First-principles data

Hf3Zr5N8 [R-3m] by DFT (r2SCAN) -> bulk modulus 268 GPa
orthorhombic IrSbS [Pca2₁] by DFT (r2SCAN) -> net magnetic moment 0.00 μB/atom
orthorhombic BaIn₂O₄ [Pnma] by DFT (r2SCAN) -> formation energy -2.17 eV/atom
Dy2Ni3Si5 [Ibam], (121) surface, no spin by DFT (r2SCAN) -> work function 3.27 eV
orthorhombic Zr₃TaN₂ [Cmcm], neutral N-site vacancy (V(N)) by r²SCAN with the RPA's correction -> energy of a vacancy of N with the RPA's correction 3.44 eV
orthorhombic Ti₂Ni₃Cu₃ [Pmm2] by revTPSS -> formation energy -0.28 eV/atom
tetragonal Er₅GaS₄ [I4/m] by r²SCAN+rVV10 (remark: 4f moments left out) -> net magnetic moment 0.00 μB/atom
tetragonal BaScNi₄P₄ [P4/mmm] by DFT (r2SCAN) -> volume 15.5 Å³/atom
monoclinic thallium tetrachloroaurate [C2/c] by r²SCAN+rVV10 -> net magnetic moment 0.00 μB/atom
(100) cubic YZr₃N₄ surface [Pm3̄m] by DFT (r2SCAN) -> adsorption energy of F by r2SCAN -2.734 eV
tetragonal Ag₈Mg₁₆InAl₇Te₃₂ [I4̄2m] by HSEsol -> volume 31.6 Å³/atom
(101) tetragonal Ag₂BeSiSe₄ surface [I4̄] by DFT (r2SCAN) -> surface energy 0.36 J/m2
(301) tetragonal VRh₄Pt₄ surface [I4/mmm] by DFT (r2SCAN) -> surface energy 2.14 J/m2
K16Si8TeSe7S16 [Cm] by hybrid DFT (HSE06) -> calculated band gap 3.42 eV
FeAs2 [Pnnm] by DFT (r2SCAN) -> density 7.59 g/cm³, cohesive energy 3.60 eV/atom; vs observed: density 7.477 g/cm³ (loellingite, X-ray density)
LiMn2Ni9 [P4/mmm] by DFT (r2SCAN) -> shear modulus 85 GPa, Young's modulus 219 GPa
tetragonal Cs₂Hg₆S₇ [P4₂nm] by hybrid DFT (HSE06) -> calculated band gap 1.53 eV; vs observed: band gap 1.63 eV (tetragonal)
(101̄1) 1T-molybdenum disulfide surface by rev-vdW-DF2 (remark: perhaps lowered by a distortion) -> surface energy 0.40 J/m2
cubic PdZn₃ [Pm3̄m] by DFT (r2SCAN) -> shear modulus 38 GPa, Young's modulus 105 GPa
orthorhombic Y₂HfO₅ [Pnma] by hybrid DFT (HSE06) -> net magnetic moment 0.00 μB/atom
orthorhombic Ca₂₃MgGe₄O₃₂ [Cmmm] by hybrid DFT (HSE06) -> calculated band gap 4.40 eV
tetragonal La₂PdGa₁₂ [P4/nbm] by DFT (r2SCAN) -> density 6.91 g/cm³, energy above competing phases 7 meV/atom, cohesive energy 3.57 eV/atom, states at Fermi level 0.27 per eV per atom
orthorhombic RuIrO₄ [Cmmm] by DFT (r2SCAN) -> formation energy -1.08 eV/atom
rhombohedral Sr₄SnO₆ [R3̄c] by DFT (r2SCAN) -> bulk modulus 98 GPa
orthorhombic lithium bismuthate [Pccn] by DFT (r2SCAN) -> density 7.46 g/cm³, energy above competing phases -6 meV/atom, cohesive energy 3.82 eV/atom
orthorhombic CuC₄H₄O₄·H₂O [Pmn2₁] by r²SCAN+U+rVV10 -> formation energy -0.77 eV/atom
HfO2 [Pbcn] by DFT (r2SCAN) -> formation energy -3.77 eV/atom; vs observed: HfO2 (monoclinic, P21/c): formation enthalpy -1144 kJ/mol
LiAl5 [P6/mmm], (10-12) surface by r²SCAN+rVV10 -> work function 4.23 eV
triclinic AgFeV₂O₇ [P1̄] by r²SCAN+U -> density 4.42 g/cm³, energy above competing phases -3 meV/atom
Ag8MnSb7S8 [P1] by r²SCAN+rVV10 -> density 5.83 g/cm³, energy above competing phases 143 meV/atom, cohesive energy 3.15 eV/atom
cubic Fe₇Ni [Im3̄m] by DFT (r2SCAN) -> shear modulus 91 GPa, Young's modulus 235 GPa
raspite (PbWO4) [P21/c] by hybrid DFT (HSE06) -> calculated least direct gap 3.95 eV; vs observed: optical gap 3.75 eV (6 K, exciton band from reflectance with Kramers-Kronig analysis)